According to HSE06, lautite (CuAsS) (remark: doubtful: it includes the strain energy of another functional's geometry) has a formation energy of -0.24 eV/atom. In the lab, it shows a formation enthalpy of -64.11 kJ/mol, or -0.2215 eV/atom (298 K, EMF with Cu+ solid electrolyte).

According to PBEsol, K$_6$AsBi [P$\bar{6}$m2, no. 187] has a formation energy of -0.34 eV/atom.

At the HSE06 level, LiBaInCl$_6$ [P312, no. 149] shows a formation energy of -1.90 eV/atom.

At the PET-OMAD-S+D3(BJ) (machine-learned potential) level, Cs2HgClBr3 [Immm] shows a formation energy of -1.51 eV/atom.

At the r²SCAN level, Sc$_2$GeO$_5$ [C2/c, no. 15] shows a formation energy of -3.13 eV/atom.

According to r²SCAN, RbUAuTe3 [Cmcm] (remark: doubtful: it includes the strain energy of another functional's geometry) has a formation energy of -0.97 eV/atom.

According to PBEsol, BaAlAs$_2$O$_8$ [P$\bar{3}$m1, no. 164] has a formation energy of -1.89 eV/atom.

According to TPSS, YScTa2Ir4Sb2P2 [Pm] (remark: doubtful: it includes the strain energy of another functional's geometry) has a formation energy of -0.63 eV/atom.

According to LDA, BaTa$_2$Se$_5$S [Cm, no. 8] (remark: doubtful: it includes the strain energy of another functional's geometry) has a formation energy of -0.89 eV/atom.

According to PBEsol, RuRh$_2$Ga$_3$ [P4/mmm, no. 123] has a formation energy of -0.61 eV/atom.

According to r²SCAN, V2CrPd [Ama2] (remark: doubtful) has a formation energy of -0.07 eV/atom.

At the PBEsol level, ordered Hf$_{0.2}$Zr$_{0.4}$Ti$_{0.4}$N [Immm, no. 71] shows a formation energy of -1.87 eV/atom.